{"compound": "intermetallic Pd₆CuAu₂Zn₃", "space_group": "Cmmm, #65", "method": "DFT-HSE06", "volume [Å³/atom]": 14.8}
{"compound": "Mg2InBi", "space_group": "P4/mmm", "method": "HSE12s", "volume [Å³/atom]": 25.1}
{"compound": "Pt₂Ge₂TeS", "space_group": "P2₁, #4", "system": "under an applied pressure of 10 GPa", "method": "r²SCAN+SOC", "volume [Å³/atom]": 17.8}
{"compound": "NaLaRuH6", "space_group": "F-43m", "method": "TM", "volume [Å³/atom]": 10.5}
{"compound": "ZrVSi (zirconium vanadium silicide)", "space_group": "P4/nmm, #129", "observed": "volume = 16.41 Å³/atom (diffraction)", "method": "OFR2", "volume [Å³/atom]": 16.1}
{"compound": "LiScNiSi (lithium scandium nickel silicide)", "space_group": "F4̄3m, #216", "system": "(001) biaxial strain, ε = -1.2%", "method": "DFT-r2SCAN", "volume [Å³/atom]": 12.9}
{"compound": "Ag₂HfWO₆ (silver hafnium tungsten oxide)", "space_group": "R3̄, #148", "method": "TPSSh", "volume [Å³/atom]": 12.3}
{"compound": "GaAl2In2BAs6", "space_group": "Cm", "method": "GAM", "volume [Å³/atom]": 24.2}
{"compound": "intermetallic AuZn₅", "space_group": "P6̄2m, #189", "system": "under an applied pressure of 5 GPa", "method": "PET-OMAD-S (machine-learned potential)", "volume [Å³/atom]": 13.6}
{"compound": "BaSr2CaS4", "space_group": "P2/m", "method": "DFT-r2SCAN", "volume [Å³/atom]": 27.9}
{"compound": "intermetallic Mn₅Rh", "space_group": "P6̄2m, #189", "method": "DFT-PBEsol", "volume [Å³/atom]": 10.9}
{"compound": "BaZn3Al", "space_group": "I4mm", "method": "PET-OMat-S (machine-learned potential)", "volume [Å³/atom]": 23.1}